{"formula": "Sc2CuC2", "sg": "C2/m, #12", "xc": "PBEsol", "mean atomic volume [Å^3/atom]": 13}
{"formula": "Mg4La4Li3CdIn4", "sg": "P-43m, #215", "xc": "PET-OMat-S (machine-learned potential)", "mean atomic volume [Å^3/atom]": 26}
{"formula": "C20H14N2O8", "sg": "P-1, #2", "case": "8 GPa", "xc": "rVV10", "remark": "doubtful: the cell isn't fully relaxed", "mean atomic volume [Å^3/atom]": 8, "experiment": "C20H14N2O8 (P-1) at ambient pressure: volume 9.84 Å³/atom (296 K, diffraction)"}
{"formula": "SrTaNO2", "sg": "Pmc2_1, #26", "case": "+1% uniaxial deformation along [010]", "xc": "PBEsol", "mean atomic volume [Å^3/atom]": 13}
{"formula": "UCoGa5", "sg": "P4/mmm", "case": "+1% biaxial strain in the (001) plane", "xc": "PET-MAD-S 1.6 (machine-learned potential)", "mean atomic volume [Å^3/atom]": 17, "experiment": "unstrained UCoGa5 (P4/mmm): volume 17.24 Å³/atom (diffraction)"}
{"formula": "ThCu2P2", "sg": "P-3m1, #164", "xc": "MACE-MPA-0 (machine-learned potential)", "mean atomic volume [Å^3/atom]": 18, "experiment": "volume 18.18 Å³/atom (diffraction)"}
{"formula": "VSi2C3", "sg": "Cmc21", "xc": "PET-OMat-S (machine-learned potential)", "mean atomic volume [Å^3/atom]": 11}
{"formula": "Cu2ZnTiS2Se2", "sg": "P1, #1", "xc": "r2SCAN", "mean atomic volume [Å^3/atom]": 20}
{"formula": "Sn2Sb2Te3S2", "sg": "Cm", "case": "-3% biaxial strain in the (100) plane", "xc": "PET-MAD-S 1.6 (machine-learned potential)", "mean atomic volume [Å^3/atom]": 30}
{"formula": "NbSn2SSe5", "sg": "P3m1, #156", "case": "1.5 GPa", "xc": "r2SCAN+D3(BJ)", "mean atomic volume [Å^3/atom]": 23}
{"formula": "KMgBiI6", "sg": "P312", "xc": "ωB97X", "mean atomic volume [Å^3/atom]": 44}
{"formula": "LuAgO2", "sg": "P6_3/mmc, #194", "xc": "PET-OMat-S (machine-learned potential)", "mean atomic volume [Å^3/atom]": 16}
{"formula": "GeSiO4", "sg": "I4_1md, #109", "case": "under biaxial strain of +3% in the (001) plane", "xc": "r2SCAN", "mean atomic volume [Å^3/atom]": 9}
{"formula": "GePt2S4Se2", "sg": "P3m1", "xc": "r2SCAN+rVV10", "mean atomic volume [Å^3/atom]": 20}
{"formula": "Pt6GaGe", "sg": "I-42m, #121", "case": "under biaxial strain of -0.8% in the (001) plane", "xc": "PET-OMat-S (machine-learned potential)", "mean atomic volume [Å^3/atom]": 15}
{"formula": "Ti2PtSiGe", "sg": "Immm", "xc": "PBEsol", "mean atomic volume [Å^3/atom]": 15}
{"formula": "Ir4In3Pb3", "sg": "P2/m, #10", "xc": "rMS-RPBEl", "mean atomic volume [Å^3/atom]": 21}
{"formula": "CsGa5S8", "sg": "C2/m", "xc": "r2SCAN", "mean atomic volume [Å^3/atom]": 23}
{"formula": "C4H4O2", "sg": "P2_1, #4", "case": "under biaxial strain of +3% in the (001) plane", "xc": "HSE06+D3", "mean atomic volume [Å^3/atom]": 11, "experiment": "unstrained C4H4O2 (P21): volume 10.73 Å³/atom (262 K, diffraction)"}
{"formula": "NdNi4Sn", "sg": "Cmmm, #65", "xc": "SevenNet-l3i5 (machine-learned potential)", "mean atomic volume [Å^3/atom]": 16}
{"formula": "Sn2H2Cl4", "sg": "P21/c", "xc": "rVV10", "mean atomic volume [Å^3/atom]": 24}
{"formula": "Np", "sg": "Im-3m", "xc": "PBEsol", "mean atomic volume [Å^3/atom]": 17, "experiment": "Np (Pnma): volume 19.22 Å³/atom (diffraction)"}
{"formula": "SrCaPb2Te4", "sg": "Imma", "case": "Imma order with 62% unlike pairs", "xc": "PBEsol", "mean atomic volume [Å^3/atom]": 34}
{"formula": "1T-palladium diselenide", "case": "+2% uniaxial deformation along [1-100]", "xc": "PBEsol", "mean atomic volume [Å^3/atom]": 19, "experiment": "unstrained PdSe2 (Pbca): volume 21.20 Å³/atom (diffraction)"}